Calculated properties

h-BN [P63/mmc], -2.4% uniaxial strain along [1-100] by r2SCAN+rVV10 -> average lateral strain 0.164 %
Li4H16Sb3PC4O12 [P1] by rVV10 (remark: doubtful: the cell isn't fully relaxed) -> average volume per atom 11 Å3/atom
SrMgPt4Sn2 [R-3m], +1.5% uniaxial strain along [0001] by PBEsol -> calculated band gap 0.0 eV
strontium stannate [Imma] by RS-DDH -> E_onset (α = 10 μm⁻¹) 5.003 eV, 589 nm reflectivity 9.379 %, real refractive index (589 nm) 1.883, Im(ñ) at 589 nm 0.000, real refractive index (193 nm) 2.063, Im(ñ) at 193 nm 0.272
Ta3W4 [I4/mmm] by PET-OMat-S (machine-learned potential) -> G_VRH 80.19 GPa, Young's modulus (Voigt–Reuss–Hill average) 216.9 GPa, C11 367.4 GPa, C12 186.2 GPa, C13 184.0 GPa, C33 359.6 GPa
C16H11IO [P1], at 1 GPa by GLLB-SC (remark: doubtful) -> direction-averaged hole mass mh (harmonic mean) 2.727 mₑ
hafnium zirconium vanadium nitride (HfZr2VN4) [Cm] by PET-OMat-S (machine-learned potential) -> B0 236 GPa
C14H24Si2 [C2/m] by HSE06+D3 -> average volume per atom 10 Å3/atom; vs experiment: volume 10.27 Å³/atom (173 K, diffraction)
Ga2Al2PSb3 [P1] by B3LYP -> calculated band gap 1.9 eV
Ni3AgSn2Sb [Cm], +3% biaxial strain in the (100) plane by r²SCAN -> lattice parameter along the a axis 11.73 Å, lattice constant b 4.247 Å, cell length c 5.205 Å, density 8.638 g cm⁻³, ⟨dNN⟩ 2.555 Å, minimum first-shell distance around Ni 2.509 Å
Li7Cu [Cmmm], on the lattice of Ag7Cu by PBEsol -> calculated band gap 0.0 eV
Ta8NbV5 [Pm] by SG4 -> calculated band gap 0.0 eV
ordered Sc0.75Ga0.25N [P-6m2] by MACE-MPA-0 (machine-learned potential) -> formation energy from the elements -1.4 eV atom⁻¹
Cu4CdHgCl8 [Amm2] by PET-OMat-S (machine-learned potential) -> formation energy from the elements -0.7 eV atom⁻¹
C2N2Se3 [Pnma] by r2SCAN+D3(BJ) -> average volume per atom 21 Å3/atom; vs experiment: volume 21.99 Å³/atom (diffraction)
C2MgN2Se2 [P21/c], at 4.5 GPa by HSE12s -> calculated band gap 3.7 eV